Al2 As1 C1 Tl1 [P4mm] by rev-vdW-DF2 → formation energy from the elements 0.12 eV/atom
AlPO4 [I-4] by PBE+D3 → volume 14.9 Å³/atom; vs observed: volume = 12.94 Å³/atom (diffraction)
ordered Ge₀.₁₂₅Si₀.₈₇₅ [R3], ε_biax = -1% in the (0001) plane by Tersoff (force field) → E(ε) − E(0) 1.882 meV atom⁻¹, ⟨σ_∥⟩ (tension positive) -1.623 GPa
SnWO5 [Amm2], -2% biaxial strain in the (010) plane by MACE-MPA-0 (machine-learned potential) → volume 14.1 Å³/atom
ordered ZnTe₀.₂₅S₀.₂₅Se₀.₅ [Pm] by PBEsol → directionally averaged hole effective mass (harmonic mean) 0.244 m_e
ordered MnZr₀.₅Ti₀.₅O₃ [R3] by LAK → maximum local spin moment 4.427 μB
C1 Ge2 Si3 [I4̄m2] by LDA → formation energy from the elements 0.27 eV/atom
rhombohedral PbZrO3 [R3m] by MACE-MPA-0 (machine-learned potential) → volume 15.3 Å³/atom; vs observed: PbZrO3 (Pbam): volume = 14.27 Å³/atom (100 K, diffraction)
Al2 As1 Ga1 P2 [P3m1] by PBEsol → Debye temperature Θ_D from the average sound velocity 436.7 K
Ge1 S8 Si2 Zr1 [I4̄] by PBEsol → calculated band gap 0.00 eV
ordered Mg₀.₆₂₅Cd₀.₃₇₅Se [P222] by WC → directionally averaged hole effective mass (harmonic mean) 0.387 m_e, isotropic shear modulus μ (Hill approximation) 14.93 GPa, Hill-averaged Young's modulus 40.95 GPa
Ti1 W5 [Cmmm] by PBEsol → density of states within about 0.2 eV of the Fermi energy 0.483 states/eV per atom
L10 NiMn by PBE → crystallographic density D_x 7.584 g/cm3, mean nearest-neighbour distance 2.529 Å, unit cell dimension a 2.876 Å, c-axis length 3.007 Å, mean bond length between the Mn site and its 12 nearest neighbours 2.645 Å; vs observed: a = 2.6, c = 3.55 Å (L1_0, small primitive tetragonal cell)
ordered Ba₀.₅Sr₀.₅Hf₀.₅Zr₀.₅O₃ [R3̄m], uniaxially strained by -2% along [11̄00] by PBEsol → unit cell dimension a 5.780 Å, c-axis length 28.90 Å, crystallographic density D_x 6.953 g/cm3, mean nearest-neighbour distance 2.225 Å, d_min(O–first shell) 2.046 Å, longest O bond length in the first coordination shell 2.082 Å
4H-SiC, at p = 3 GPa by HSE06@PBE → calculated E_g (direct) 4.444 eV; vs observed: SiC (cubic, F-43m) at ambient pressure: smallest direct gap = 6.0 eV (300 K)
NiAs-type NiBi [P6₃/mmc], uniaxially strained by -1% along [0001] by PET-OMAD-S (machine-learned potential) → lowest ω_opt(Γ) (< 0 if imaginary) 95.33 cm-1